Computed values

[DFT-LDA] Na2H2OSe (space group Pm, monoclinic), at 8 GPa: electron effective mass = 0.32 electron masses
[MACE-MPA-0 (machine-learned potential)] HfW2MoN4 (space group P-3m1, trigonal): formation energy = -0.50 eV per atom
[DFT (PBE)] ordered Cd0.5Zn0.5S (space group P3m1, trigonal): lattice constant a = 4.007 Å, lattice constant c = 19.87 Å, density = 4.363 g/cm³, mean distance to the nearest neighbour = 2.420 Å, shortest distance from S to its first shell of neighbours = 2.347 Å, longest distance from S to its first shell of neighbours = 2.554 Å
[SCAN] TaW3S4Se4 (space group P3m1, trigonal) (remark: doubtful: it includes the strain energy of another functional's geometry): formation energy = -0.73 eV per atom
[DFT-LDA] IrCu (space group Cmmm, orthorhombic) (remark: doubtful: it includes the strain energy of another functional's geometry): formation energy = 0.26 eV per atom
[MS2] B1 ScN (remark: without LO-TO splitting): highest zone-center phonon = 339 cm⁻¹; vs expt.: ScN (Fm-3m): highest zone-centre phonon 340.7 cm⁻¹ (film, spectroscopic ellipsometry)
[DFT (PBE)] CoNiSi2 (space group P2_1, monoclinic), under uniaxial strain of +2% in the [001] direction: density of states within about 0.2 eV of the Fermi level = 0.412 states/eV per atom, energy relative to the unstrained cell = 2.529 meV/atom, uniaxial stress, positive in tension = 3.722 GPa
[DFT (PBEsol)] PbAl2HfO6 (space group P4/mmm, tetragonal), at 4 GPa: lattice constant a = 3.664 Å, lattice constant c = 7.392 Å, density = 8.961 g/cm³, mean distance to the nearest neighbour = 1.971 Å, shortest distance from Hf to its first shell of neighbours = 2.418 Å, longest distance from Hf to its first shell of neighbours = 2.591 Å
[WC] PdNi2 (space group P-3m1, trigonal) (remark: doubtful: the cell isn't fully relaxed): computed band gap = 0.00 eV
[DFT (PBE)] Ga2NSb (space group P3m1, trigonal) (remark: doubtful): density of states at the Fermi level = 0.377 states/eV per atom
[PET-OMat-S (machine-learned potential)] cubic perovskite CsHgF3 (space group Pm-3m), +2.4% biaxial strain in the (001) plane, other dimensions held: energy relative to the unstrained cell = 7.580 meV/atom, mean in-plane stress, positive in tension = 2.316 GPa
[r2SCAN+rVV10] Fe8Co7Ni (space group P4/mmm, tetragonal), -3% (001) biaxial strain: magnetic moment = 2.30 μB per atom
[DFT-LDA] YGaAlN3 (space group Cm, monoclinic): hole mass (harmonic mean over directions) = 1.229 m_e
[MACE-MPA-0 (machine-learned potential)] Pb3ZrTi2O9 (space group P4mm, tetragonal): shear modulus (Hill average) = 23.32 GPa, Young's modulus (Hill average) = 62.28 GPa, elastic constant C11 = 165.0 GPa, elastic constant C12 = 79.73 GPa, elastic constant C13 = 49.97 GPa, elastic constant C33 = 44.99 GPa
[DFT-LDA] PtNi3 (space group Pmmm, orthorhombic), under uniaxial strain of +2.4% in the [010] direction: density of states within about 0.2 eV of the Fermi level = 1.689 states/eV per atom, spin polarisation near the Fermi level = -64.20 %, largest spin moment on one atom = 0.663 μB
[optB88-vdW] LaTiAl2O6 (space group P4/mmm, tetragonal): density of states within about 0.2 eV of the Fermi level = 0.194 states/eV per atom, spin polarisation near the Fermi level = 99.99 %, largest spin moment on one atom = 1.063 μB
[DFT (PBEsol)] hcp Li (space group P63/mmc), +3.6% biaxial strain in the (11-20) plane: lattice constant a = 3.125 Å, lattice constant c = 5.168 Å, density = 0.544 g/cm³, mean distance to the nearest neighbour = 2.985 Å, shortest distance from Li to its first shell of neighbours = 2.985 Å, longest distance from Li to its first shell of neighbours = 3.158 Å; vs expt.: unstrained Li (hcp, P63/mmc): a = 3.09 Å (78 K), density 0.544 g/cm³ (78 K, X-ray diffraction)
[DFT-LDA] Mg4CdNiO6 (space group P2/m): mean distance from the Ni site to its 6 nearest neighbours = 2.137 Å
[DFT (PBEsol)] CoZnO2 (space group P3m1, trigonal): magnetic moment = 0.73 μB per atom
[WC] SnS (space group Imm2, orthorhombic), -2.4% (010) biaxial strain: computed band gap = 0.00 eV; vs expt.: unstrained SnS (α, herzenbergite): band gap 1.1 eV (bulk)
[r2SCAN meta-GGA] scheelite ThGeO4, +1.5% (001) biaxial strain (remark: doubtful): hole mass (harmonic mean over directions) = 1.740 m_e
[DFT (PBE)] La3InB (space group Pm-3m, cubic), with the lattice vectors of La3InC: Poisson's ratio (Hill average) = 0.298, longitudinal speed of sound in a polycrystal = 3.730 km/s, transverse speed of sound in a polycrystal = 2.000 km/s, elastic Debye temperature = 216.8 K
[GFN1-xTB (tight binding)] TaW7 (space group Cmmm, orthorhombic): volume = 17.0 Å³ per atom
[MACE-MPA-0 (machine-learned potential)] In3Al3N2P4 (space group P3m1): formation energy = -0.31 eV per atom
[DFT (PBE)] polar orthorhombic ZrO2, under uniaxial strain of +1.6% in the [001] direction: longest distance from Zr to its first shell of neighbours = 2.309 Å, mean transverse strain = -0.364 %
[PET-OMat-S (machine-learned potential)] Mg4Se3S (space group P-43m): lowest optical phonon at the zone centre (negative if imaginary) = 78.27 cm⁻¹
[DFT (PBE)] SrCoOS (space group Pmmm), at 2 GPa: longest distance from S to its first shell of neighbours = 2.247 Å, change in volume = -2.928 %
[DFT (PBE)] Pb3Ge (space group C2/m, monoclinic): volume = 29.0 Å³ per atom
[DFT (PBE)] ordered Hf0.5Zr0.25Ti0.25O2 (space group Cmm2, orthorhombic), under uniaxial strain of -3% in the [100] direction: volume = 12.0 Å³ per atom
[DFT (PBEsol)] Ge3C (space group P-4m2, tetragonal): elastic constant C44 = 77.47 GPa, Poisson's ratio (Hill average) = 0.253, Vickers hardness (empirical estimate) = 9.501 GPa, longitudinal speed of sound in a polycrystal = 5.798 km/s, transverse speed of sound in a polycrystal = 3.336 km/s, elastic Debye temperature = 430.0 K
[DFT (PBE)] h-MgO (space group P63/mmc), at 12 GPa: computed smallest direct gap = 3.811 eV; vs expt.: MgO (Fm-3m) at ambient pressure: band gap 7.77 eV
[r2SCAN meta-GGA] SnHgSeTe (space group Pmm2, orthorhombic), under uniaxial strain of +3% in the [010] direction: density of states within about 0.2 eV of the Fermi level = 0.194 states/eV per atom, mean Fermi velocity = 6.917 10⁵ m/s, energy relative to the unstrained cell = 6.272 meV/atom, uniaxial stress, positive in tension = 2.282 GPa